First-principles data

Experimentally, Ti (P63/mmc) has a volume of 17.66 Å³/atom (diffraction). With MEAM (force field), we obtain for alpha-titanium (P63/mmc) a V/N of 17.4 Å³ per atom. As measured, unstrained AlSb (F-43m) has a volume of 28.86 Å³/atom (diffraction). Calculations on AlSb (aluminum antimonide) (-1.5% uniaxial strain along [001]) with PBEsol+SOC yield a V/N of 29.2 Å³ per atom. Calculations on ScCo2Si2 (I4/mmm) with DFT (LDA) yield a V/N of 12.9 Å³ per atom. Calculations on rock-salt barium oxide (Fm-3m) with DFT (LDA) yield a V/N of 20.3 Å³ per atom. Calculations on LaRhSi3 (I4mm) with DFT-PBE yield a V/N of 18.2 Å³ per atom. Calculations on LuAu2 (I4/mmm) with CHGNet 0.3.0 (machine-learned potential) yield a V/N of 20.5 Å³ per atom. Measurements on unstrained NiB (Cmcm) find a volume of 8.02 Å³/atom (diffraction). With DFT-r2SCAN, we obtain for CrB-type nickel monoboride (-1.6% biaxial strain in the (100) plane) a V/N of 7.8 Å³ per atom. Calculations on LuNbO4 (lutetium niobate) (I41/amd) with PET-OMAD-S (machine-learned potential) yield a V/N of 14.1 Å³ per atom.